Calculations on rock-salt NaCl (Fm3̄m) with DFT (PBEsol) yield a cell parameter a of 5.594 Å, a density of 2.217 g/cm^3, an average nearest-neighbor distance ⟨dNN⟩ of 2.797 Å, a shortest bond length from Cl to its first coordination sphere of 2.797 Å and a longest Cl bond length in the first coordination shell of 2.797 Å. In the lab, NaCl (Fm-3m) shows a = 5.62 Å (halite, X-ray powder diffraction) and a density of 2.2 g/cm³ (rocksalt, 298 K).

Calculations on Mn₅FeSn₂ (Amm2) with DFT (PBEsol) yield a mean atomic volume of 13.2 Å3/atom.

With r2SCAN+rVV10, we obtain for Pt₆GaAs (P4/mmm) (remark: doubtful: it includes the strain energy of another functional's geometry) an E_form of -0.21 eV atom⁻¹.

Calculations on CsAu₂Br₃ (Cmcm) with PET-OMAD-S (machine-learned potential) yield an E_form of -0.62 eV atom⁻¹.

Calculations on Tm₄Tb₂Ni₂Ga (Immm) with DFT (PBE) yield a mean atomic volume of 23.9 Å3/atom.

Calculations on rutile CuF₂ (P4₂/mnm) ((001)-plane biaxial strain: -2.4%) with DFT (PBEsol) yield a mean atomic volume of 11.0 Å3/atom. When unstrained CuF2 (P21/c) is measured, the volume is 11.45 Å³/atom (diffraction).

Calculations on YLuTa₂O₈ (C2) (uniaxial [010] strain of +2%) with DFT (PBEsol) yield a directionally averaged hole effective mass (harmonic mean) of 1.841 mₑ, an energy relative to the unstrained structure of 2.713 meV per atom and a tension-positive uniaxial stress of 3.890 GPa.

With HSE06 hybrid DFT, we obtain for a nanosheet of ZrSeTe a theoretical direct band gap of 1.209 eV.

With HSEsol, we obtain for ZrVN₂ (P4/mmm) (remark: doubtful) a largest local magnetic moment (spin contribution) of 1.859 μB.

Calculations on RbMnTiF7 (Cmcm) with r2SCAN meta-GGA yield a largest local magnetic moment (spin contribution) of 4.620 μB.

Calculations on Sr₂CdTeO₆ (C2/m) with DFT (PBE) yield a theoretical direct band gap of 1.876 eV. When Sr2CdTeO6 (P21/c) is measured, the band gap is 3.8 eV (powder, diffuse reflectance).

Calculations on Ag₃NbS₂Te₂ (Cmm2) with PET-OMat-S (machine-learned potential) yield a Voigt–Reuss–Hill shear modulus of 9.48 GPa and a Young's modulus E in the Hill approximation of 26.48 GPa.

With DFT (PBE), we obtain for ordered Cd₀.₅Zn₀.₅Se₀.₅Te₀.₅ (P3m1) ((112̄0)-plane biaxial strain: +0.75%) a strain perpendicular to the (112̄0) plane of -0.630 %.

Calculations on HfMoN₂ (P4/mmm) with PET-OMAD-S (machine-learned potential) yield a second-order elastic constant C44 of 94.61 GPa, an isotropic Poisson ratio (VRH) of 0.314, a longitudinal wave velocity of the polycrystalline aggregate of 6.521 km s⁻¹, a polycrystalline transverse sound velocity of 3.399 km s⁻¹ and a Debye temperature ΘD from the average sound velocity of 515.5 K.

With DFT (PBEsol), we obtain for Ag₄Bi (Ccce) a N(E) within ~0.2 eV of EF of 0.318 states/eV per atom.

Calculations on SrO₂ (I4/mmm) (keeping the SrN₂ lattice) with PET-OMAD-S (machine-learned potential) (remark: without LO-TO splitting) yield a top zone-centre optical mode of 979 1/cm. As measured, unstrained SrO2 (I4/mmm) has a highest zone-centre phonon of 865 cm⁻¹ (powder, Raman).

Calculations on ordered Ba₀.₅Ca₀.₅HfO₃ (P4/mmm) with MS2 (remark: doubtful) yield a directionally averaged hole effective mass (harmonic mean) of 1.235 mₑ.

Calculations on FeCoAl₂As₂ (R3̄m) ((112̄0)-plane biaxial strain: -2%) with MACE-MPA-0 (machine-learned potential) yield an energy relative to the unstrained structure of 5.031 meV per atom and a mean in-plane stress σ∥ (positive = tensile) of -2.787 GPa.

Calculations on InTe (P63/mmc) with B3LYP yield a theoretical E_gap of 1.18 eV. In experiments on InTe (P63/mmc), the band gap is 1.8 eV (film, 2 layers, scanning tunnelling spectroscopy).

Calculations on a sheet of MoSe2 (+2% biaxial strain in its plane) with DFT (PBEsol) yield an average nearest-neighbor distance ⟨dNN⟩ of 2.529 Å, a thickness between the outermost atoms of 3.283 Å, a shortest bond length from Se to its first coordination sphere of 2.529 Å and a longest Se bond length in the first coordination shell of 2.529 Å.

Calculations on CoNiSi₂ (Pmn2₁) ((100)-plane biaxial strain: -1.5%) with DFT (PBEsol) yield a mean atomic volume of 11.6 Å3/atom.

With DFT (PBEsol), we obtain for HfGe2Si3N8 (Cm) (+1.6% uniaxial strain along [001]) (remark: doubtful) a directionally averaged hole effective mass (harmonic mean) of 0.647 mₑ.

Calculations on VSnSe₄ (P3m1) with PBE+D3(BJ) yield a N(E) within ~0.2 eV of EF of 0.427 states/eV per atom, a spin polarization near the Fermi level of 70.16 % and a largest local magnetic moment (spin contribution) of 1.313 μB.

Calculations on MoGeSi (I4mm) ((110)-plane biaxial strain: +2.4%) with DFT (PBEsol) yield a N(E) within ~0.2 eV of EF of 0.168 states/eV per atom, an average Fermi velocity of 4.132 10⁵ m/s, an energy relative to the unstrained structure of 22.68 meV per atom and a mean in-plane stress σ∥ (positive = tensile) of 10.19 GPa.

Calculations on Cd₃S₂Te (C2/m) (+0.75% shear, axes [010] and [100]) with MACE-MPA-0 (machine-learned potential) yield an energy relative to the unstrained structure of -0.085 meV per atom and a shear stress τ of 0.126 GPa.

With DFT (PBE), we obtain for TaNb3N4 (C2) (remark: doubtful) an electron effective mass of 0.49 mₑ.

With PBEsol+D3(BJ), we obtain for ordered Cd₀.₂Hg₀.₂Zn₀.₆Te (Cm) (remark: doubtful: it includes the strain energy of another functional's geometry) an E_form of -0.25 eV atom⁻¹.

Calculations on Pt₂Ge (P6₃/mmc) with DFT-LDA yield a N(E) within ~0.2 eV of EF of 0.541 states/eV per atom.

Calculations on MnZnSe₂ (P3m1) ((112̄0) in-plane biaxial strain of -2.4%, no out-of-plane cell relaxation) with BLYP yield a largest local magnetic moment (spin contribution) of 4.273 μB, an energy relative to the unstrained structure of 11.23 meV per atom and a mean in-plane stress σ∥ (positive = tensile) of -2.866 GPa.

Calculations on NaAlTe₂ (Amm2) with PBE+D3(BJ) yield an E_form of -0.44 eV atom⁻¹.

Calculations on SnZrTi₂O₈ (Pmm2) (under an applied pressure of 6 GPa) with SevenNet-l3i5 (machine-learned potential) yield a mean atomic volume of 10.7 Å3/atom.

With MACE-MPA-0 (machine-learned potential), we obtain for CsAuSe (Cmcm) (+2.25% biaxial strain in the (001) plane) (remark: without LO-TO splitting) a top zone-centre optical mode of 223 1/cm.